Calculated properties

r2SCAN meta-GGA predicts that the (100) surface of Pd2AsSe (space group P21/c) has a workfunction of 5.14 eV. r2SCAN meta-GGA predicts that the (001) facet of CoN2Zr4 (space group Cmcm, No. 63) has a surface energy per unit area of 2.27 J/m². r²SCAN with independent particles and G0W0's gap gives β-lithium gallate (gap: G0W0, wavelength: 589, thickness: 500) a spread in the absorption edge across light polarizations of 0.10 eV, an abs. coeff. (589 nm) of 0.00 per μm, a maximum theoretical power conversion efficiency (PCE) of a solar absorber layer 500 nm thick of 0.0 %, a high-frequency dielectric constant ε∞ in the independent-particle approximation of 2.79 and an Abbe value of 59.8. Experimentally, it has an electronic permittivity of 3.027 (along a, ellipsometry). r2SCAN meta-GGA predicts that Ir5V (space group P4/mmm, No. 123) has an E_form of -0.34 eV atom⁻¹. r²SCAN+rVV10 gives CsCu3Se4Ti (space group P2_1/m, No. 11) a bulk modulus K of 29 GPa. r²SCAN, with independent particles predicts that OPd2Zr4 (space group Fd-3m, No. 227) has an extinction coefficient k of the film at 365 nm of 2.50 and a n_film(365 nm) of 2.87. r²SCAN+rVV10 gives HfTe (space group P4/nmm, No. 129) a modulus of elasticity in shear of 38 GPa and an E of 92 GPa. r2SCAN meta-GGA gives B2Cr3 (space group P4/mbm, No. 127) an E_form of -0.30 eV atom⁻¹.